Calculated properties

Formula; Symmetry; measured; Method; Energy of formation [eV/atom]
CaY3Ag4; P4/mmm; -; r2SCAN meta-GGA; -0.31
EuSi6; Cmcm; -; r2SCAN meta-GGA; -0.10
Sr2IrPt3Sb4; P-4m2; -; r2SCAN meta-GGA; -0.75
La2AgAuSi2; P-6m2; -; r2SCAN meta-GGA; -0.78
CaPdScO4; C2/c; -; r2SCAN meta-GGA; -2.46
KCuCl2; R-3m; -; r2SCAN+rVV10; -1.36
V4GaC2S; P-6m2; -; r2SCAN meta-GGA; -0.71
NaCaBr3; R-3; -; r2SCAN+rVV10; -2.09
Sr3PtBi3; C2/m; -; r2SCAN+rVV10; -0.88
Cr4Si4O13; P-1; -; r2SCAN+U; -2.62
NaNd(SeO4)2; I-4m2; -; r2SCAN meta-GGA; -1.67
C4H8I2N4Zn; P21/c; -; r2SCAN+rVV10; -0.19
AuSCl5; P21/c; -; r2SCAN+rVV10; -0.43
La3Au4In2; C2/m; -; r2SCAN meta-GGA; -0.85
PdPtAuIn; Pmmm; -; r2SCAN meta-GGA; -0.43
Tm2HgSe4; Fd-3m; -; r2SCAN+rVV10; -1.61
SrMnSnBr6; P-31c; -; r2SCAN+U+rVV10; -1.44
GdNi; Cmcm; formation enthalpy = -60 kJ/mol, or -0.31 eV per atom (by direct synthesis calorimetry); r2SCAN meta-GGA; -0.32
Ca2NiRhN2; Pmmm; -; r2SCAN meta-GGA; -0.73
La3CoBi; Pnma; -; r2SCAN+rVV10; -0.58
CuV2Se4; Fd-3m; -; r2SCAN meta-GGA; -0.77
TiV2O4; Fd-3m; -; r2SCAN+U; -2.69
CaFe3F9; P21/m; -; r2SCAN+U; -2.94
ordered Ba0.5Ca0.5LaSe2; P2/m; -; r2SCAN+rVV10; -2.25